Simulation summary

Q: What does PBE give for MgCd₃Zn₂O₆ (space group Cm) (+1.6% biaxial strain in the (001) plane, other dimensions held)?
A: The avg. in-plane stress (+ = tension) is 3.722 GPa.

Q: What does LAK give for Ca2FeSbO6 (space group P4/mmm)?
A: The magnetization M is 0.48 Bohr magnetons per atom.

Task: estimate the PBEsol result for ordered NbP₀.₅As₀.₅ (space group P-6m2).
Answer: density of states within about 0.2 eV of the Fermi energy 0.413 states/eV per atom and mean Fermi velocity ⟨vF⟩ 3.020 10⁵ m/s

Task: estimate the PBE result for PtCuGa₂ (space group P4/mmm).
Answer: volume 15.0 A^3/atom

Q: What does SevenNet-0 (machine-learned potential) give for zirconia (ZrO₂) (space group C2/m)?
A: The volume is 15.4 A^3/atom.
When ZrO2 (P21/c) is measured, the volume is 11.74 Å³/atom (diffraction).

Task: estimate the PBE result for TiV₂Co₉ (space group R3m).
Answer: magnetization M 0.00 Bohr magnetons per atom

Task: estimate the PET-OMAD-S+D3(BJ) (machine-learned potential) result for α-quartz silica (space group P3₂21) (+1.2% biaxial strain in the (0001) plane).
Answer: energy difference ΔE with respect to the unstrained lattice 0.893 meV/atom and avg. in-plane stress (+ = tension) 0.969 GPa

Task: estimate the PBE+D3(BJ) result for Mo₃VS₈ (space group Pmm2).
Answer: volume 17.0 A^3/atom

Task: estimate the PBE result for ordered Mg₀.₂₅Zn₀.₇₅Se (space group Pm-3m).
Answer: volume 19.8 A^3/atom

Task: estimate the EAM (force field) result for FeCoPdNi (space group Pmmm) (-2% uniaxial strain along [100]).
Answer: energy difference ΔE with respect to the unstrained lattice 1.063 meV/atom and uniaxial stress (+ tensile, − compressive) -1.302 GPa

Q: What does PBE+D3(BJ) give for MgSn3O4 (space group Cm) (+2.4% uniaxial strain along [001])?
A: The energy difference ΔE with respect to the unstrained lattice is 1.582 meV/atom and the uniaxial stress (+ tensile, − compressive) is 1.234 GPa.

Q: What does MACE-MPA-0 (machine-learned potential) give for W₃ZrSe₈ (space group P-6m2) (remark: doubtful: it includes the strain energy of another functional's geometry)?
A: The formation energy from the elements is -0.65 eV atom⁻¹.

Task: estimate the PBE result for TaSi₄CGe₄ (space group Imm2).
Answer: formation energy from the elements 0.25 eV atom⁻¹

Q: What does WC give for cubic barium zirconate (space group Pm-3m) (at 8 GPa, started as P4mm)?
A: The ΔH relative to Pm-3m is 0.00 meV/atom.

Q: What does PBE give for ordered Na₃.₅Li₀.₅B₂O₅ (space group P1) (-1% biaxial strain in the (001) plane)?
A: The d_max from Li to its first coordination shell is 2.222 Å and the out-of-plane strain normal to (001) is 0.943 %.

Task: estimate the LDA result for MnFeCo₄Ni₂ (space group P3m1) (+2% biaxial strain in the (0001) plane).
Answer: calculated bandgap energy 0.00 eV